In the lab, MgAl2O4 (Fd-3m) shows a C44 of 154.6 GPa (293 K, resonant sphere technique). vdW-DF2 predicts that MgAl$_{2}$O$_{4}$ spinel [Fd$\bar{3}$m, no. 227] has a stiffness matrix element C33 of 251 GPa, a stiffness matrix element C44 of 144 GPa and a stiffness matrix element C66 of 144 GPa.
In experiments on CePO4 (P21/c), the bulk modulus is 121 GPa (polycrystal). RPBE gives monazite CePO$_{4}$ a K$_{0}$ of 86 GPa.
In experiments on Ta2AlC (P63/mmc), the bulk modulus is 251 GPa (MAX phase). PBEsol predicts that Ta$_{2}$AlC MAX phase has a K$_{0}$ of 205 GPa.
Experiment gives RbSb (P212121) a band gap of 0.88 eV. HSE06 gives RbSb [P212121] (on the r2SCAN+rVV10 structure) a calculated energy band gap of 1.1 eV.
Experiment gives Sb2O3 (Fd-3m) a formation enthalpy of -1440.6 kJ/mol for Sb4O6 (cubic, 298 K). LDA gives Sb2O3 [Fd-3m] an enthalpy of formation of -1.5 eV atom⁻¹.
Experimentally, Ag8SiS6 (Pna21) has a = 15.058, b = 7.436, c = 10.541 Å (298 K, powder XRD, on the paper's own axes). LAK predicts that Ag$_{8}$SiS$_{6}$ [Pna2$_{1}$, no. 33] has a unit-cell parameter a of 15.454 angstrom, a b of 7.701 angstrom and a cell parameter along the c axis of 10.890 angstrom.
Measurements on AlN (F-43m) find a zone-centre TO phonon of 655 cm⁻¹ (zincblende). HSE06+D3 predicts that 3C-AlN has a TO phonon frequency at Γ of 687 cm⁻¹.
vdW-DF3-opt2 predicts that CuAl$_{2}$O$_{4}$ spinel has a spin magnetic moment of Cu of 0.61 μB.
Measurements on CrO2 (P42/mnm) find a saturation moment per atom of 0.677 μB (0 K). AM05 gives rutile CrO2 [P42/mnm] a net magnetization of 0.7 μ_B/atom.
In experiments on Sc (P63/mmc), the longitudinal speed of sound is 5.57 km/s, the transverse speed of sound is 3.07 km/s and the Debye temperature is 360 K (calorimetric, low-temperature limit). vdW-DF-cx predicts that hcp Sc [P6$_{3}$/mmc, no. 194] has a longitudinal acoustic velocity (v$_{L}$) of 5.70 km/s, a transverse acoustic velocity of 3.29 km/s and a θ$_{D}$ of 378 K.
G0W0@HSE06 gives AgPd(IO$_{3}$)$_{3}$ [P$\bar{1}$, no. 2] (on the r2SCAN structure) a calculated energy band gap of 4.2 eV.
Experimentally, Ni3Al (Pm-3m) has a bulk modulus of 179 GPa (from single-crystal elastic moduli). BEEF-vdW predicts that γ′-Ni$_{3}$Al has a K$_{0}$ of 173 GPa.
optB88-vdW gives δ′-LiAl3 [Pm-3m] a stiffness matrix element C33 of 129 GPa, a stiffness matrix element C44 of 33.9 GPa and a stiffness matrix element C66 of 33.9 GPa.
Experiment gives Ti5Si3 (P63/mcm) a shear modulus of 96 GPa (single crystal, Hill average of elastic constants measured by resonance), a Young's modulus of 268 GPa (nanoindentation), a Poisson's ratio of 0.22 (hexagonal D88 (Mn5Si3 type), single crystal, derived from measured single-crystal elastic constants), a C11 of 285 GPa (hexagonal Ti5Si3, 298 K), a C12 of 106 GPa (single crystal, rectangular parallelepiped resonance) and a C13 of 53.4 GPa (single crystal, rectangular parallelepiped resonance). vdW-DF3-opt2 gives Mn5Si3-type Ti$_{5}$Si$_{3}$ a G (polycrystalline average) of 95.0 GPa, an E$_{iso}$ of 234 GPa, a polycrystalline Poisson's ratio ν of 0.231, a stiffness matrix element C11 of 287 GPa, a stiffness matrix element C12 of 116 GPa and a stiffness matrix element C13 of 56.9 GPa.
LDA predicts that KInS$_{2}$ [C2/c, no. 15] has a unit-cell parameter a of 10.815 angstrom, a b of 10.813 angstrom, a cell parameter along the c axis of 14.733 angstrom and an interaxial angle β of 102.60 deg.
PBE predicts that H4B2O4 [P21/c] (remark: it relaxed far from the starting structure) has a calculated energy band gap of 4.8 eV.